[SevenNet-0 (machine-learned potential)] In₂GeSiO₇ in Cm, monoclinic: V/N = 13 Å³ per atom
[DFT-PBEsol] Pd₂SrP₂ in I4/mmm, tetragonal: V/N = 17 Å³ per atom; vs experiment: volume = 17.48 Å³/atom (diffraction)
[PET-MAD-S 1.6 (machine-learned potential)] Cd₃S₂Se in P3m1, trigonal: V/N = 26 Å³ per atom
[PET-OMat-S (machine-learned potential)] Al₃In₂P₄As in Imm2, orthorhombic: V/N = 23 Å³ per atom
[PBE+D3(BJ)] SnTaS₃Se in Pm, monoclinic: V/N = 22 Å³ per atom
[MACE-MPA-0 (machine-learned potential)] Pr in P63/mmc: V/N = 37 Å³ per atom; vs experiment: Pr (Fm-3m): volume = 34.37 Å³/atom (diffraction)
[MACE-MPA-0 (machine-learned potential)] NaSn3 in Pm-3m: V/N = 27 Å³ per atom
[DFT (r2SCAN)] Pb₄Se₃S in Pm3̄m, cubic: V/N = 29 Å³ per atom
[SevenNet-l3i5 (machine-learned potential)] Ga4AlIn3Sb8 in R3m: V/N = 32 Å³ per atom
[DFT (LDA)] Al₂PbO₄ in Ama2, orthorhombic: V/N = 14 Å³ per atom; vs experiment: volume = 14.14 Å³/atom (diffraction)
[PET-MAD-S 1.6 (machine-learned potential)] MoGeSi in Fdd2, orthorhombic: V/N = 14 Å³ per atom
[PET-MAD-S 1.6 (machine-learned potential)] CuPt-ordered AlGaAs₂ in R3m, rhombohedral: V/N = 23 Å³ per atom
[DFT-PBEsol] 4H-Ge: V/N = 23 Å³ per atom; vs experiment: Ge (Fd-3m): volume = 22.64 Å³/atom (298 K, diffraction)
[DFT-PBEsol] SrBaS₃ in I4₁md, tetragonal: V/N = 26 Å³ per atom
[DFT-PBEsol] CuRh3 in Pm-3m: V/N = 13 Å³ per atom
[DFT-PBE] corundum-type Ga₂O₃: V/N = 10 Å³ per atom; vs experiment: Ga2O3 (C2/m): volume = 10.44 Å³/atom (273 K, diffraction)